compound	space group	system	method	volume [Å³/atom]	measured
MgZn3O4	Pmm2	at 10 GPa	SevenNet-0 (machine-learned potential)	11.6	-
As3 Ga4 Sb1	Amm2, No. 38	-	PBEsol	24.1	-
Cd1 Pb3 S1 Se3	R3m, No. 160	-	PET-OMAD-S (machine-learned potential)	26.1	-
Cd2 Se1 Te1	R3m, No. 160	-	bond-order (force field)	30.7	-
TaPt3	Pm-3m	-	LDA	15.1	TaPt3 (Pmmn): volume 15.39 Å³/atom (diffraction)
MnP-type nickel monosilicide	Pnma, No. 62	at 4 GPa	PET-OMat-S (machine-learned potential)	11.8	NiSi (Pnma) at ambient pressure: volume 12.15 Å³/atom (diffraction)
rhombohedral germanium monoselenide	R3m, No. 160	-	PBE	23.7	GeSe (Pnma): volume 22.91 Å³/atom (diffraction)
Ba1 Te3 Ti1	Pm, No. 6	-	PBE	33.3	-